{"formula": "trigonal RuZr2N3", "sg": "P-3m1", "xc": "PET-OMAD-S (machine-learned potential)", "cell volume per atom [Å³/atom]": 11}
{"formula": "WSSe", "case": "2D form, lattice fixed to that of SnSSe", "xc": "WC", "remark": "doubtful", "E_vac − E_F [eV]": 5.3}
{"formula": "orthorhombic GeO2", "sg": "Pccn", "case": "biaxial ε_∥ = +1.5%, (001) plane", "xc": "PBEsol", "remark": "doubtful", "orientationally averaged effective hole mass (harmonic average) [m_e]": 2.565}
{"formula": "monoclinic Gd2La3Ir2", "sg": "C2/c", "xc": "PBE+U", "total magnetic moment per atom [μB/atom]": 2.2}
{"formula": "SrZrCo4As4", "sg": "C2/m", "case": "spins alternating (110) planes", "xc": "PBEsol", "total magnetic moment per atom [μB/atom]": 0.0}
{"formula": "4H-SiC", "sg": "P63mc", "case": "-4.5% biaxial strain in the (0001) plane", "xc": "PBEsol", "cell volume per atom [Å³/atom]": 10, "observed": "unstrained SiC (R3m): volume = 10.33 Å³/atom (diffraction)"}
{"formula": "monoclinic SnCdO2", "sg": "P21/m", "case": "lattice fixed to that of SnZnO2", "xc": "PBE+D3(BJ)", "theoretical E_g [eV]": 0.2}
{"formula": "trigonal TiTa5C6", "sg": "P-3m1", "xc": "revTPSS", "remark": "doubtful: it includes the strain energy of another functional's geometry", "ΔE_f [eV/atom]": -0.8}
{"formula": "In2AlP2As", "sg": "Imm2", "case": "-1% uniaxial strain along [010]", "xc": "PBEsol", "longest As–neighbour distance in the first coordination sphere [Å]": 2.624, "strain averaged over the two transverse directions [%]": 0.272}
{"formula": "orthorhombic GaAlO3", "sg": "Pmn21", "case": "biaxial ε_∥ = +1%, (001) plane", "xc": "PBE", "electron effective mass [m_e]": 0.37}
{"formula": "orthorhombic W2PtNi", "sg": "Pmmm", "case": "(001)-plane biaxial strain: +1.5%, cell clamped out of plane", "xc": "EAM (force field)", "total energy per atom referenced to zero strain [meV atom⁻¹]": 8.040, "average in-plane stress (tensile positive) [GPa]": 5.463}
{"formula": "cubic AgSe", "sg": "F-43m", "xc": "PBEsol", "density of states N(E) averaged over approximately E_F ± 0.2 eV [states/eV per atom]": 0.852, "average v_F [10⁵ m/s]": 5.253}
{"formula": "tetragonal Ga2Al2PAs3", "sg": "P-4m2", "case": "(001)-plane biaxial strain: +1%, cell clamped out of plane", "xc": "r²SCAN", "lowest optical phonon frequency at Γ (imaginary shown as negative) [cm^-1]": 77.21, "ε_∞ (isotropic average)": 9.506, "mean long-wavelength refractive index": 3.083}
{"formula": "monoclinic Al4NPAs2", "sg": "Cm", "case": "biaxial ε_∥ = -3%, (001) plane", "xc": "MACE-MPA-0 (machine-learned potential)", "cell volume per atom [Å³/atom]": 18}
{"formula": "monoclinic GaAl6P7", "sg": "Cm", "case": "biaxial ε_∥ = -1%, (010) plane", "xc": "PBE0", "theoretical E_g (direct) [eV]": 3.178}
{"formula": "tetragonal DyNi2Sb2", "sg": "P4/nmm", "xc": "PBE", "cell volume per atom [Å³/atom]": 19}
{"formula": "ScInTe3", "sg": "P3m1", "xc": "r2SCAN+D3(BJ)", "orientationally averaged effective hole mass (harmonic average) [m_e]": 0.630}
{"formula": "wurtzite GaP", "sg": "P63mc", "xc": "PBE", "lowest optical phonon frequency at Γ (imaginary shown as negative) [cm^-1]": 74.65}
{"formula": "trigonal GdScO3", "sg": "P3m1", "xc": "revPBE", "largest local spin magnetic moment μ_spin [Bohr magnetons]": 6.950}
{"formula": "tetragonal AlTaO4", "sg": "P-4m2", "case": "under an applied pressure of 6 GPa", "xc": "GW (G₀W₀@LDA)", "theoretical E_g [eV]": 5.0}
{"formula": "orthorhombic Zn5SSe3Te", "sg": "Imm2", "case": "biaxial ε_∥ = -1.6%, (001) plane", "xc": "RPBE", "total energy per atom referenced to zero strain [meV atom⁻¹]": 2.583, "average in-plane stress (tensile positive) [GPa]": -0.989}
{"formula": "LiBS2", "sg": "P3m1", "case": "+2% uniaxial strain along [0001]", "xc": "rev-vdW-DF2", "remark": "doubtful", "orientationally averaged effective hole mass (harmonic average) [m_e]": 0.859}
{"formula": "monoclinic AuAgSb3", "sg": "C2", "xc": "MACE-MPA-0 (machine-learned potential)", "ΔE_f [eV/atom]": 0.0}
{"formula": "trigonal Ru3Ni2", "sg": "P-3m1", "xc": "PBEsol", "density of states N(E) averaged over approximately E_F ± 0.2 eV [states/eV per atom]": 1.292}
{"formula": "cubic Li3NbS4", "sg": "P-43m", "xc": "PBE", "bulk elastic modulus [GPa]": 13}
{"formula": "orthorhombic SnO2", "sg": "C2221", "xc": "PET-OMat-S (machine-learned potential)", "lowest optical phonon frequency at Γ (imaginary shown as negative) [cm^-1]": -91.89}
{"formula": "ZrPI", "case": "2D form, biaxial in-plane strain ε = +3%", "xc": "PBEsol", "total energy per atom referenced to zero strain [meV atom⁻¹]": 15.04, "average in-plane stress (tensile positive) [N/m]": 1.804}
{"formula": "monoclinic NbVO5", "sg": "Cm", "case": "biaxial ε_∥ = +1.5%, (001) plane", "xc": "rev-vdW-DF2", "remark": "doubtful", "electron effective mass [m_e]": 1.16}
{"formula": "Pb4SSe3", "sg": "Pm", "case": "at 2 GPa", "xc": "LDA", "theoretical E_g [eV]": 0.6}
{"formula": "orthorhombic V3Mn3Sn2", "sg": "Amm2", "xc": "r²SCAN", "remark": "doubtful", "total magnetic moment per atom [μB/atom]": 0.6}
{"formula": "orthorhombic Si2CGe", "sg": "Pmn21", "case": "biaxial ε_∥ = +0.75%, (001) plane", "xc": "PBEsol", "longest C–neighbour distance in the first coordination sphere [Å]": 1.989, "ε_⊥ (normal to the (001) plane) [%]": -0.626}
{"formula": "monoclinic InGa4AlN6", "sg": "Cm", "xc": "GFN1-xTB (tight binding)", "remark": "without LO-TO splitting", "ω_max(Γ) [cm^-1]": 503}